Calculated properties

| Formula | Symmetry | Case | observed | Functional | Result |
|---|---|---|---|---|---|
| breithauptite (NiSb) | P63/mmc | - | - | MACE-MPA-0 (machine-learned potential) | shear modulus (Hill average) 57.28 GPa; Young's modulus (Hill average) 146.1 GPa; elastic constant C11 185.6 GPa; elastic constant C12 89.99 GPa; elastic constant C13 62.68 GPa; elastic constant C33 178.1 GPa |
| BaAlGeH | P3m1 | -1.6% [0001] uniaxial strain | - | PBEsol | shear modulus (Hill average) 41.09 GPa; Young's modulus (Hill average) 97.59 GPa; elastic constant C11 131.5 GPa; elastic constant C12 29.35 GPa; elastic constant C13 27.91 GPa |
| zinc-blende boron phosphide | F-43m | - | shear modulus = 157 GPa (polycrystal, derived from nanoindentation modulus and X-ray bulk modulus), Young's modulus = 324 GPa, C11 = 315 GPa (293 K), C12 = 100 GPa (293 K), C44 = 160 GPa (zincblende, 298 K, Brillouin scattering), Poisson's ratio = 0.19 | PET-OMAD-S (machine-learned potential) | shear modulus (Hill average) 133.7 GPa; Young's modulus (Hill average) 313.4 GPa; elastic constant C11 300.2 GPa; elastic constant C12 89.26 GPa; elastic constant C44 156.6 GPa; Poisson's ratio (Hill average) 0.173 |
| YTiGa | P4/nmm | - | - | PET-OMat-S (machine-learned potential) | shear modulus (Hill average) 32.88 GPa; Young's modulus (Hill average) 85.22 GPa; elastic constant C11 100.5 GPa; elastic constant C12 69.07 GPa; elastic constant C13 44.68 GPa; elastic constant C33 109.9 GPa |